| crystal | symmetry | case | method | result | measured |
|---|---|---|---|---|---|
| hexagonal Na3Bi | P63/mmc | - | DFT-PBE | enthalpy of formation -0.33 eV per atom | formation enthalpy = -191 kJ/mol, or -0.494 eV/atom |
| cubic PbTiO3 | Pm-3m | optimized from Pm-3m input geometry | DFT-PBEsol | atomic volume 12.0 Å³/atom | PbTiO3 (P4mm): volume = 12.66 Å³/atom (90 K, diffraction) |
| Sr2MgB2O6 | C2/m | - | SevenNet-l3i5 (machine-learned potential) | lowest zone-centre optic mode frequency (negative when imaginary) 91.30 cm-1 | - |
| GeSe | - | sheet, isotropic in-plane strain of +2% | HSEsol | ionization potential (IP) 4.85 eV | - |